DFT results

The neutral point defect Ti_Nb in ordered TiTa0.5Nb0.5Ru2 in P4/mmm, tetragonal (calculated in a cell of 32 atoms) was studied in r²SCAN, where its average DOS within approximately ±0.4 eV of the Fermi level equals 0.644 states/eV per atom.
the AgMg2Li (110) surface in Fm-3m, cubic (11.8 Å slab) was studied in r2SCAN+rVV10, where its workfunction equals 3.97 eV.
Within r2SCAN+SOC, the neutral point defect Sn_Cu (site 1 of 3) in Sn4Cu3Au4Pd in C2/m, monoclinic (calculated in a cell of 36 atoms) is found to have an average DOS within approximately ±0.4 eV of the Fermi level of 0.312 states/eV per atom.
Within GGA-PBEsol, zircon-type ScPO4 is found to have a calculated energy band gap of 4.69 eV. In experiments on it, the optical gap is 7.5 eV (powder, exciton peak in VUV luminescence excitation spectrum).
The (110) surface of C in Fd-3m (8.8 Å film, hydrogen-capped) was studied in GGA-PBEsol, where its conduction band minimum below the vacuum level equals 0.99 eV.
The point defect Sb_S (site 1 of 3) in TiMoS3Te in P3m1, trigonal (8.33% Sb doping) was studied in DFT-LDA, where its average DOS within approximately ±0.4 eV of the Fermi level equals 0.644 states/eV per atom, its total magnetization of the cell equals 0.001 Bohr magnetons and its largest atomic spin magnetic moment equals 0.000 Bohr magnetons.
Within GGA-PBEsol, the NiCoSi2 (010) surface in Pmn21, orthorhombic (5.2 Å slab) is found to have an average DOS within approximately ±0.2 eV of the Fermi level of 0.976 states/eV per atom.
Within HSEsol, the chalcopyrite InAgSe2 (110) surface (10.9 Å slab) is found to have a calculated smallest direct gap of 1.804 eV. Experimentally, bulk InAgSe2 (chalcopyrite, I-42d) has a band gap of 1.24 eV.
Within GFN1-xTB (tight binding), MoTiS3Se in P3m1, trigonal (remark: doubtful: it relaxed to a cell whose proportions differ from the given one's by over 8%) is found to have an average DOS within approximately ±0.4 eV of the Fermi level of 0.401 states/eV per atom.
Within WC, a (10-10) film of LiAg (about 8 Å thick, with Au for the outermost Li) is found to have a workfunction of 4.61 eV.
Within PET-MAD-S 1.6 (machine-learned potential), the neutral point defect V_S in ordered HgTe0.25S0.75 in P-43m, cubic (32-atom host supercell, chemical potentials taken from the elemental phases) is found to have a defect formation energy of 0.99 eV.
Within r²SCAN, the (11-20) surface of Sn2GeSi in R3m (4.2 Å film, hydrogen-capped) is found to have a conduction band minimum below the vacuum level of 3.19 eV.
Within MACE-MPA-0 (machine-learned potential), ordered NiGe0.5Si0.5 in Pmm2, orthorhombic is found to have a Hill-averaged shear modulus GH of 54.73 GPa, a polycrystalline Young's modulus (Hill) of 147.1 GPa, an elastic stiffness coefficient c11 of 169.8 GPa, an elastic stiffness coefficient c12 of 145.1 GPa, an elastic stiffness coefficient c13 of 112.1 GPa and an elastic stiffness coefficient c33 of 384.6 GPa.
Within DFT-LDA, the (11-20) surface of Ga2Al2P3As in R3m (7.9 Å film) is found to have a conduction band minimum below the vacuum level of 4.36 eV.
A sheet of W2S3Se in Pm (2 layers) was studied in rev-vdW-DF2 (remark: doubtful), where its E_vac − E_VBM equals 5.45 eV.
Suzuki phase MnNa6Cl8 was studied in PET-OMat-S (machine-learned potential), where its formation energy equals -1.83 eV per atom.
A sheet of 2H-WTe2 in P63/mmc (1 layer) was studied in HSE06@PBE, where its conduction band minimum below the vacuum level equals 3.18 eV.
Within GGA-PBE, ordered Sr0.5Ca0.5Br1.5Cl0.5 in R3m, rhombohedral (remark: doubtful: the cell and its end members may not have kept one structure) is found to have an E_mix (ref. SrCaCl4 and SrCaBr4, both R-3m) of 12.60 meV per atom.
A sheet of BiSbTe3 in R3m (3 layers) was studied in rev-vdW-DF2 (remark: doubtful), where its conduction band minimum below the vacuum level equals 4.67 eV.
ordered CuIn0.5Ga0.5O2 in P-3m1, trigonal was studied in MACE-MPA-0+D3(BJ) (machine-learned potential), where its elastic stiffness coefficient c44 equals 24.27 GPa.
ordered AlAs0.5Sb0.5 in R3m, rhombohedral was studied in MACE-MPA-0 (machine-learned potential) (remark: without LO-TO splitting), where its highest Γ-point phonon frequency equals 332 cm-1.
The neutral point defect V_Cs in cubic CsO4Cl (24-atom host supercell, chemical potentials taken from the elemental phases) was studied in r²SCAN (remark: doubtful: it includes the strain energy of another functional's geometry), where its defect formation energy equals 6.61 eV.
Ta substituting for Ti in Ba2ZrTiO6 in P4mm (1 in 4) was studied in GGA-PBEsol (remark: doubtful), where its total magnetization of the cell equals 0.332 Bohr magnetons and its largest atomic spin magnetic moment equals 0.068 Bohr magnetons.
Within GGA-PBEsol, the Ru2LaP2 (101) surface in I4/mmm, tetragonal (3.8 Å slab) is found to have an average DOS within approximately ±0.2 eV of the Fermi level of 1.189 states/eV per atom.
Within PW91, the CoFeB (110) surface in Fmmm, orthorhombic (7.1 Å slab) (remark: doubtful: it includes the strain energy of another functional's geometry) is found to have a surface energy per unit area of 2.46 J/m^2.
Within r²SCAN, PtNiCuAl3 in P4mm is found to have a unit-cell parameter a of 2.987 Å, a unit-cell parameter c of 8.759 Å, a mass density of 8.463 g/cm3, a nearest-neighbor distance averaged over all atoms of 2.546 Å and a shortest nearest-neighbor distance of 2.501 Å.
Within r2SCAN+D3(BJ), a 2D sheet of SnSSe in Pm, monoclinic (1L) is found to have a mh* (harmonic average over directions) of 0.380 m_e.
Within GGA-PBEsol, the (111) surface of NaTl-type LiCd in Fd-3m (11.6 Å film) (remark: doubtful: it includes the strain energy of another functional's geometry) is found to have a surface energy per unit area of 0.68 J/m^2.
Within PBE+D3(BJ), a sheet of ZrCl in R-3m (2 layers) (remark: doubtful) is found to have an average DOS within approximately ±0.2 eV of the Fermi level of 0.239 states/eV per atom.
AlBAsSb in R3m was studied in PET-MAD-S 1.6+D3(BJ) (machine-learned potential), where its V/N equals 20.4 Å³/atom.
Within DFT-LDA, a neutral Cu vacancy in AgCuAl in Imm2 (27-atom cell) is found to have an average DOS within approximately ±0.4 eV of the Fermi level of 0.244 states/eV per atom.
Within GGA-PBE, Cd2Y in P6/mmm, hexagonal is found to have a unit-cell parameter a of 4.948 Å, a unit-cell parameter c of 3.502 Å, a mass density of 7.016 g/cm3, a nearest-neighbor distance averaged over all atoms of 3.022 Å and a shortest nearest-neighbor distance of 2.857 Å.